compound & space group & case & measured & method & remark & result \\
\hline
Pb4SSeTe2 & C2/m, no. 12 & - & - & GLLB-SC & doubtful & hole mass (harmonic mean over directions) 0.133 m_e \\
GdGa3O6 & C2/m, no. 12 & - & - & HSEsol & - & theoretical band gap 4.0 eV \\
Nb & - & - & volume = 17.98 Å³/atom (diffraction) & GGA-PBEsol & - & volume 18 Å³ per atom \\
HfGeO4 & Cmmm, no. 65 & (010) plane strained biaxially by -2.4%, remaining dimensions unchanged & - & GGA-PBEsol & without LO-TO splitting & highest zone-center phonon 867 cm⁻¹ \\